Calculated properties

We ran r2SCAN+rVV10 on orthorhombic germanium(II) fluoride (space group P2₁2₁2₁, No. 19) and found that its volume is 15.2 Å³/atom. Measurements on it find a volume of 16.73 Å³/atom (diffraction).
We ran r2SCAN+rVV10 on triclinic C₁₆H₂₀MnN₈O₆ (space group P1̄, No. 2) and found that its volume is 9.1 Å³/atom.
When orthorhombic HfMoSi (space group Pnma, No. 62) is calculated with r2SCAN, the volume is 16.4 Å³/atom.
We ran r2SCAN on orthorhombic TaZnGa (space group Amm2, No. 38) and found that its volume is 14.8 Å³/atom.
When tetragonal V₇Ge (space group I4/mmm, No. 139) is calculated with r2SCAN, the volume is 13.5 Å³/atom.
When trigonal RbPa(PO₄)₂ (space group P3̄, No. 147) is calculated with r2SCAN, the volume is 17.4 Å³/atom.
We ran r2SCAN on calcium scandium germanate garnet and found that its volume is 12.2 Å³/atom. Experiment gives it a volume of 12.24 Å³/atom (diffraction).
We ran r2SCAN on tetragonal Au₂InTe (space group P4/mmm, No. 123) and found that its volume is 23.6 Å³/atom.
We ran r2SCAN+rVV10 on CrAt3 (space group R-3) and found that its volume is 37.1 Å³/atom.
We ran r2SCAN on monoclinic SrIn₂(P₂O₇)₂ (space group C2/c, No. 15) and found that its volume is 13.1 Å³/atom.
When monoclinic Ni₈SiB₂ (space group C2/m, No. 12) is calculated with r2SCAN, the volume is 9.7 Å³/atom.
When orthorhombic LaCe₃O₄Br₄ (space group Amm2, No. 38) is calculated with r2SCAN+rVV10, the volume is 20.8 Å³/atom.
When orthorhombic ScMg₂Zn (space group Cmcm, No. 63) is calculated with r2SCAN, the volume is 19.9 Å³/atom.
We ran r2SCAN on monoclinic Sc₅Ir (space group C2/m, No. 12) and found that its volume is 22.2 Å³/atom.
When rhombohedral Sr₂Ag₆Ga₃ (space group R3̄c, No. 167) is calculated with r2SCAN, the volume is 21.1 Å³/atom.
When tetragonal Y₄ScIn₅ (space group P4/mmm, No. 123) is calculated with r2SCAN, the volume is 25.6 Å³/atom.
We ran r2SCAN on LaC2AtO6 (space group C2/c) and found that its volume is 15.4 Å³/atom.
We ran r2SCAN on Y3Ag2Au (space group P4/mmm) and found that its volume is 23.5 Å³/atom.
When triclinic C₂₆H₂₂MnN₁₂ (space group P1̄, No. 2) is calculated with r2SCAN+rVV10, the volume is 10.1 Å³/atom.
When CrNi7 (space group P4/mmm) is calculated with r2SCAN, the volume is 10.8 Å³/atom.
We ran r2SCAN on monoclinic dicalcium uranate (space group P2₁/c, No. 14) and found that its volume is 14.6 Å³/atom.
We ran r2SCAN+U on orthorhombic Tl₂NpF₆ (space group Cmcm, No. 63) and found that its volume is 17.4 Å³/atom.
When monoclinic Sc₂TiP₃ (space group C2/m, No. 12) is calculated with r2SCAN, the volume is 17.5 Å³/atom.
We ran r2SCAN on Zn5Ga2Al (space group Pbam) and found that its volume is 15.2 Å³/atom.
We ran r2SCAN on tetragonal RhPt₆Cu (space group P4/mmm, No. 123) and found that its volume is 14.7 Å³/atom.
When orthorhombic RbNaNiP₂ (space group Cmcm, No. 63) is calculated with r2SCAN, the volume is 22.2 Å³/atom.
We ran r2SCAN on La6Ge2VS14 (space group P3) and found that its volume is 23.7 Å³/atom.
We ran r2SCAN on monoclinic Hf₂V₂O₈(SO₄) (space group Cc, No. 9) and found that its volume is 16.6 Å³/atom.
When trigonal Ta₃CrGa₂C₂ (space group P3m1, No. 156) is calculated with r2SCAN, the volume is 13.7 Å³/atom.
When monoclinic HgPoCl (space group C2/m, No. 12) is calculated with r2SCAN+rVV10, the volume is 32.8 Å³/atom.
We ran r2SCAN on monoclinic Ca₅As₄P₄ (space group C2/m, No. 12) and found that its volume is 23.9 Å³/atom.
We ran r2SCAN+rVV10 on Fr2TlAs (space group Amm2) and found that its volume is 44.4 Å³/atom.